Calculations on CuPS₃ (space group P4₂/mnm) with MACE-MPA-0 (machine-learned potential) yield a V/N of 22 Å3/atom. With HSE06, we obtain for SnSiGe₂ (space group Pmm2) a V/N of 25 Å3/atom. Calculations on WC-type HfS (space group P-6m2) with PBEsol yield a V/N of 17 Å3/atom. With PBEsol, we obtain for MgBe₂ZnS₄ (space group P-42m) (biaxially strained by +2% in the (001) plane, cell otherwise fixed) a softest optical mode frequency at q = 0 (negative if unstable) of 113.0 cm^-1. Calculations on In₂Se (space group Cmcm) with r²SCAN+SOC yield a density of states N(E) averaged over approximately E_F ± 0.2 eV of 0.217 states/eV per atom. Calculations on ScAuO₂ (space group R-3m) with PET-OMat-S (machine-learned potential) yield a stiffness matrix element C44 of 13.44 GPa, a VRH Poisson's ratio of 0.370, a v_L (polycrystal) of 4.669 km s⁻¹, a transverse sound velocity v_t of the polycrystalline aggregate of 2.119 km s⁻¹ and a Debye temperature from elastic constants of 293.7 K. With HSE06, we obtain for Ba₂HfZrO₆ (space group Fm-3m) (biaxially strained by -3% in the (001) plane, cell otherwise fixed) a softest optical mode frequency at q = 0 (negative if unstable) of -105.2 cm^-1. Calculations on Mo₇Rh (space group P4/mmm) with PBEsol yield a softest optical mode frequency at q = 0 (negative if unstable) of 83.65 cm^-1. Calculations on NaMnSb (space group P4/nmm) (under uniaxial strain of -0.5% in the [100] direction) with HSE06 yield a frequency of the highest optical mode at Γ in the computed cell of 204.1 cm^-1, a largest on-site spin moment of 4.594 μ_B, an E_strained − E_unstrained of 0.076 meV atom⁻¹ and an axial stress under uniaxial loading (tensile positive) of -0.226 GPa. In the lab, unstrained NaMnSb (P4/nmm) shows an ordered moment of 4.08 μB (for Mn, at 24 K, by neutron diffraction). Calculations on Au₃SnBi₂ (space group I4/mmm) with optB88-vdW yield a V/N of 26 Å3/atom. Calculations on A-Gd₂O₃ (biaxially strained by -3.6% in the (10-10) plane) with HSE06 (remark: without LO-TO splitting) yield a highest Γ-point phonon frequency of 502 cm^-1. When unstrained Gd2O3 (Ia-3) is measured, the highest zone-centre phonon is 569 cm⁻¹ (powder, Raman). Calculations on Hf₂NbN (space group Cmmm) with PBEsol (remark: without LO-TO splitting) yield a highest Γ-point phonon frequency of 662 cm^-1. Calculations on KNbO3 (space group Amm2) (-2.4% biaxial strain in the (001) plane) with WC yield a V/N of 13 Å3/atom. In experiments on unstrained KNbO3 (Amm2), the volume is 12.94 Å³/atom (diffraction). With r2SCAN, we obtain for HfNiBi (space group F-43m) (+3% biaxial strain in the (110) plane, other dimensions held) a density of states N(E) averaged over approximately E_F ± 0.2 eV of 0.612 states/eV per atom, a ⟨v_F⟩ of 4.685 10⁵ m/s, an E_strained − E_unstrained of 26.42 meV atom⁻¹ and a half-trace of the in-plane stress tensor (compression negative) of 6.453 GPa. Calculations on Sc₂SbP (space group P6₃/mmc) with PBEsol yield a stiffness matrix element C33 of 134.4 GPa, a stiffness matrix element C44 of 74.94 GPa, a VRH Poisson's ratio of 0.309, a v_L (polycrystal) of 5.286 km s⁻¹, a transverse sound velocity v_t of the polycrystalline aggregate of 2.780 km s⁻¹ and a Debye temperature from elastic constants of 335.1 K. Calculations on Hf₂Nb₂Al₃ (space group P6/mmm) with PET-OMat-S (machine-learned potential) yield a stiffness matrix element C44 of 78.31 GPa, a VRH Poisson's ratio of 0.253, a v_L (polycrystal) of 5.393 km s⁻¹, a transverse sound velocity v_t of the polycrystalline aggregate of 3.099 km s⁻¹ and a Debye temperature from elastic constants of 391.1 K.